Formula & Space group & System & experimental value & Method & Remark & Result \\
\hline
TmSb$_{15}$Br$_{48}$ & Cm, monoclinic & (010) surface & - & r2SCAN+rVV10 & - & surface formation energy 0.2 J m-2 \\
K$_{3}$As$_{2}$Te$_{4}$ & P2$_{1}$/c, monoclinic & - & - & r²SCAN & - & V/N 39 A^3/atom \\
B2 LaZn & - & - & - & RPA on RPBE's orbitals, for r2SCAN+rVV10's lowest face & - & surface energy in the random phase approximation 1.00 J m-2 \\
InGaGeS & I2$_{1}$2$_{1}$2$_{1}$, orthorhombic & - & - & r²SCAN & - & net spin moment 0.0 μ_B/atom \\
silver sulfide & Cmcm, orthorhombic & - & Ag2S (monoclinic phase I (distorted anti-PbCl2 type), P21/c): band gap = 0.9 eV (synchrotron IR transmission) & DD-r2SCANH with spin-orbit coupling & - & calculated band gap 2.2 eV \\
SrCu$_{3}$Sb$_{2}$ & C2/m, monoclinic & - & - & r²SCAN & - & √⟨v_F²⟩ 5.78 10⁵ m/s; ħω_p,a 2.33 eV; plasma frequency along the b axis 3.91 eV; intraband plasma frequency for c-axis polarisation 3.36 eV \\
SrSmAlO$_{4}$ & I4mm, tetragonal & - & - & r²SCAN & no self-trapped carrier was found & E$_{ST}$ (electron) 0.00 eV \\
LiLaBi$_{2}$ & P4/nmm, tetragonal & - & - & r2SCAN+rVV10 & - & density 8.29 g cm⁻³; decomposition energy (negative if stable) -20 meV/atom; E$_{coh}$ per atom 3.64 eV/atom; N(E$_{F}$) 0.32 per eV per atom \\
Pt$_{5}$GaP & P4/mmm, tetragonal & (001) surface & - & r²SCAN & - & DFT-r2SCAN adsorption energy of atomic oxygen 0.203 eV; r2SCAN-calculated adsorption energy E$_{ads}$ for OOH 3.02 eV; E$_{ads}$(O) − E$_{ads}$(OOH) (r²SCAN) -2.82 eV \\
La$_{3}$Ga$_{5}$SnO$_{14}$ & P321, trigonal & - & - & DD-RSH-CAM with spin-orbit coupling & - & calculated difference between the lowest direct and fundamental band gaps (E$_{dir}$ − E$_{g}$) in DD-RSH-CAM 0.09 eV \\
Sr2Sn & Pnma & (001) surface & - & the study of adsorption in HSE06 (starting from r2SCAN+rVV10's structures) & - & ΔE$_{ads}$(CO) at the HSE06 level -0.78 eV \\
Lu$_{3}$MgCo$_{2}$ & P4/mmm, tetragonal & - & - & r²SCAN & - & density 9.00 g cm⁻³; decomposition energy (negative if stable) -1 meV/atom; E$_{coh}$ per atom 4.22 eV/atom; N(E$_{F}$) 0.41 per eV per atom \\